{"formula": "triclinic cupric tungstate", "xc": "HSE06+D3", "bulk modulus [GPa]": 130, "measured": "bulk modulus 139 GPa"}
{"formula": "B1 lead monoselenide", "xc": "PET-OMat (a learned potential that was trained on PBE), at its own relaxed structure and not DFT's", "energy of formation [eV per atom]": -0.57, "measured": "formation enthalpy -102.9 kJ/mol, or -0.5332 eV/atom (298 K)"}
{"formula": "FeB-type hafnium monosilicide", "sg": "Pnma, #62", "xc": "DFT-PBEsol", "lattice constant a [Å]": 6.825, "lattice constant b [Å]": 3.758, "lattice constant c [Å]": 5.202, "measured": "a = 6.889, b = 3.772, c = 5.223 Å (diffraction, on the paper's own axes)"}
{"formula": "TiCoSn", "sg": "F-43m", "xc": "DFT-PBE", "lattice constant a [Å]": 5.953, "measured": "a = 5.997 Å (diffraction)"}